Calculated properties

LaCuOS (lanthanum copper oxysulfide) in P4/nmm, (100) facet, t<sub>film</sub> = 6.0 Å by MACE-MPA-0+D3(BJ) (machine-learned potential) -> specific surface energy 1.2 J/m^2
WSiC<sub>2</sub> in P6<sub>3</sub>mc, substitutional Al on the Si site, substitution level 1/8 by PBE -> D(E) averaged from about 0.4 eV below to about 0.4 eV above E<sub>F</sub> 0.365 states/eV per atom
(010)-oriented M'-type yttrium tantalate surface, t<sub>film</sub> = 11.1 Å by PBE -> electron affinity (EA) 3.4 eV
trirutile magnesium tantalate, substitutional Nb on the Ta site, substitution level 1/8 by PBE -> lattice parameter along the a axis 4.774 Å, cell length c 9.249 Å, mean dopant–neighbour distance over the 6 closest atoms 2.000 Å, change in average atomic volume -0.062 %
(010)-oriented RuWO<sub>4</sub> surface in Cmmm, t<sub>film</sub> = 6.8 Å by PBEsol -> electron work function 5.5 eV
Cu3Au-type Ni<sub>3</sub>Pt by PW91 -> net spin moment 0.6 μB per atom; vs lab value: saturation moment per atom 0.415 μB (Cu3Au type, 0 K, ordered state)
(11-20)-oriented NbTi<sub>2</sub>ZrN<sub>4</sub> surface in R3m, t<sub>film</sub> = 7.7 Å by r2SCAN -> electron work function 3.0 eV
SnTiS<sub>4</sub> in P-3m1, neutral antisite S on the Sn sublattice, 24-atom simulation cell, -1.2% equibiaxial strain parallel to (0001) by PBE+D3(BJ) -> mean outward NN displacement Δr around the defect -0.106 Å, maximum host-atom displacement 0.108 Å
Li<sub>2</sub>CaSiO<sub>4</sub> (lithium calcium silicate) in I-42m, (100) facet, t<sub>film</sub> = 12.6 Å by r2SCAN -> calculated direct gap E<sub>g</sub>,dir 4.412 eV
trigonal lithium niobate by PBEsol -> calculated band-gap energy 3.5 eV; vs lab value: band gap 4.19 eV (ultraviolet reflectivity)
MoSi2-type CuHf<sub>2</sub> in I4/mmm, neutral H interstitial, 27-atom simulation cell, -0.8% equibiaxial strain parallel to (001) by PBEsol -> maximum host-atom displacement 0.128 Å
(11-20)-oriented IrRu surface in R-3m, t<sub>film</sub> = 9.4 Å by PBEsol -> mean distance to the closest neighbouring atom 2.600 Å, separation of the film's two opposite outermost atomic planes 7.807 Å, smallest interatomic separation 2.569 Å
rock-salt HfC in Fm-3m, (001) surface, 11.6 Å film by PBE -> D(E) averaged from about 0.2 eV below to about 0.2 eV above E<sub>F</sub> 0.145 states/eV per atom
Ga<sub>6</sub>As<sub>3</sub>PN<sub>2</sub> in P1 by PET-OMat-S (machine-learned potential) -> incompressibility 85 GPa
(11-20)-oriented NbTaN<sub>2</sub> surface in P-6m2, t<sub>film</sub> = 8.9 Å by PBEsol -> electron work function 4.0 eV
GaAlYLaO<sub>6</sub> in R3, substitutional Zn on the Al site, substitution level 1/4 by PBE (remark: doubtful: the moment doesn't fit the electron count, so bands are partly filled on this k-mesh) -> total spin moment per cell 0.852 μB, highest spin moment of any atom 0.082 μB
HfSSe in P-3m1 by HSE03 -> calculated direct gap E<sub>g</sub>,dir 2.116 eV
1T-platinum diselenide by PBE+D3(BJ) -> atomic volume 20 Å3/atom; vs lab value: volume 20.18 Å³/atom (diffraction)
Al<sub>2</sub>InMgSi<sub>2</sub> in Pmn2<sub>1</sub>, substitutional Ge on the Si site (next to 4 Al, 2 In and 3 Mg), substitution level 1/8 by LDA -> D(E) averaged from about 0.4 eV below to about 0.4 eV above E<sub>F</sub> 0.340 states/eV per atom
CeAgZnAs2 in P3m1 by PET-OMat-S (machine-learned potential) -> atomic volume 22 Å3/atom
(11-20)-oriented In<sub>2</sub>PAs surface in P3m1, t<sub>film</sub> = 8.4 Å by HSE06@PBE -> electron affinity (EA) 3.7 eV
TiAs (titanium arsenide) in P6<sub>3</sub>/mmc by SevenNet-0 (machine-learned potential) -> formation energy per atom -1.0 eV per atom
TiZrGe<sub>2</sub>Si<sub>2</sub> in C2 by r2SCAN -> formation energy per atom -0.4 eV per atom
SnO2 in P42/nmc by r2SCAN -> atomic volume 11 Å3/atom; vs lab value: SnO2 (P42/mnm): volume 11.91 Å³/atom (diffraction)
(100)-oriented Sn<sub>4</sub>CuAu<sub>3</sub> surface in C2/m, t<sub>film</sub> = 16.5 Å by PBE -> mean distance to the closest neighbouring atom 2.719 Å, separation of the film's two opposite outermost atomic planes 15.93 Å, smallest interatomic separation 2.578 Å
PtGe<sub>2</sub> (platinum digermanide) in Pnnm, (001) facet, t<sub>film</sub> = 7.3 Å by r2SCAN -> mean distance to the closest neighbouring atom 2.460 Å, separation of the film's two opposite outermost atomic planes 5.729 Å, smallest interatomic separation 2.426 Å
ZrPt3Si4 in Pm, neutral Pt vacancy (site 1 of 3), 32-atom cell, from the pure elements by LDA (remark: doubtful: it includes the strain energy of another functional's geometry) -> formation enthalpy 1.7 eV
YNi2Si2 in I4/mmm, In substituting for Si, 1 in 10 by PBEsol -> substitution energy 1.8 eV
(100)-oriented orthorhombic magnesium germanium nitride surface in Pna2<sub>1</sub>, t<sub>film</sub> = 11.0 Å by MACE-MPA-0+D3(BJ) (machine-learned potential) -> specific surface energy 2.1 J/m^2
(100)-oriented MnCaSi surface in P4/nmm, t<sub>film</sub> = 3.9 Å by PBEsol (remark: doubtful) -> spin polarization near E<sub>F</sub> -27.52 %
Fe, (111) film, about 10 Å thick, with Ru for the outermost Fe by PBEsol (remark: doubtful) -> D(E) averaged from about 0.2 eV below to about 0.2 eV above E<sub>F</sub> 1.240 states/eV per atom, spin polarization near E<sub>F</sub> 4.29 %, highest spin moment of any atom 0.853 μB
Mn2P2As3Cl3 in P31m by HSE06 -> net spin moment 0.9 μB per atom